First-principles data

We ran MACE-MPA-0 (machine-learned potential) on ordered Ta0.5Nb0.5N [P-3m1] (remark: without LO-TO splitting) and found that its maximum zone-center phonon frequency (no LO-TO splitting) is 496 cm⁻¹.
We ran PET-MAD-S 1.6 (machine-learned potential) on ordered Sn0.2Ge0.8Se0.4Te0.6 [Cm] and found that its K0 is 28 GPa.
When HfTi3N4 [Cmmm] is calculated with SevenNet-0 (machine-learned potential), the cell volume per atom is 10.2 A^3/atom.
We ran PET-OMAD-S (machine-learned potential) on Ga3NAs2 [Cm] and found that its formation energy is -0.19 eV per atom.
We ran r2SCAN meta-GGA on Cr1 Ge1 Te3 [R-3] and found that its largest single-site spin moment (m_max) is 3.266 Bohr magnetons. In the lab, it shows an ordered moment of 3 μB (layered van der Waals crystal, ferromagnetic, single crystal, for Cr, 10 K, magnetization).
We ran DFT (PBEsol) on Ge2 Si4 W3 [I4/mmm] and found that its electronic density of states near the Fermi level (within about 0.4 eV) is 0.194 states/eV per atom.
We ran DFT (PBE) on Al6 Co1 (0 0 1) [Immm] (film thickness 9.8 Å) and found that its calculated electronic band gap is 0.00 eV.
We ran DFT-LDA on C1 Mg1 O3 (1 1 0) [Pnma] (film thickness 4.7 Å) and found that its electron affinity χ is 2.86 eV.